Within r2SCAN+D3(BJ), alpha-beryllium dichloride is found to have a cell volume per atom of 21.9 Å3/atom. Experiment gives BeCl2 (Ibam) a volume of 22.58 Å³/atom (diffraction).

AlSb (aluminium antimonide) (space group F-43m) was studied in DFT (r2SCAN), where its cell volume per atom equals 29.5 Å3/atom. Measurements on it find a volume of 28.86 Å³/atom (diffraction).

K2PtH6 (space group Fm-3m) (+2.4% biaxial strain in the (110) plane) was studied in DFT (PBE), where its cell volume per atom equals 15.6 Å3/atom.

Within r2SCAN+rVV10, TiSiO4 (titanium orthosilicate) (space group C2) is found to have a cell volume per atom of 16.4 Å3/atom.

Within rigid-ion Morse (force field), Mg2ZnO3 (space group P-3m1) (-1.2% biaxial strain in the (0001) plane) is found to have a cell volume per atom of 9.2 Å3/atom.

Ti4AlGeC2 (space group P-6m2) (+2.4% biaxial strain in the (0001) plane) was studied in PET-OMat-S (machine-learned potential), where its cell volume per atom equals 14.2 Å3/atom.

LuAgZnP2 (space group P3m1) (+1% uniaxial strain along [0001]) was studied in SevenNet-0+D3(BJ) (machine-learned potential), where its cell volume per atom equals 18.4 Å3/atom.

Within PBE+D3(BJ), ordered WS0.25Se1.75 (space group P3m1) is found to have a cell volume per atom of 19.5 Å3/atom.

Within DFT (PBEsol), HfMoN2 (space group P-6m2) (-1% biaxial strain in the (0001) plane) is found to have a cell volume per atom of 10.5 Å3/atom.

ordered W0.75Mo0.25O3 (space group P4) (-1.5% biaxial strain in the (001) plane) was studied in MACE-MPA-0 (machine-learned potential), where its cell volume per atom equals 14.0 Å3/atom.

FePO3 (space group R3m) (-1.5% biaxial strain in the (0001) plane) was studied in PET-OMat-S (machine-learned potential), where its cell volume per atom equals 13.4 Å3/atom.

Li2NbBiO6 (space group R3) (-1% biaxial strain in the (0001) plane) was studied in DFT (PBEsol), where its cell volume per atom equals 12.5 Å3/atom.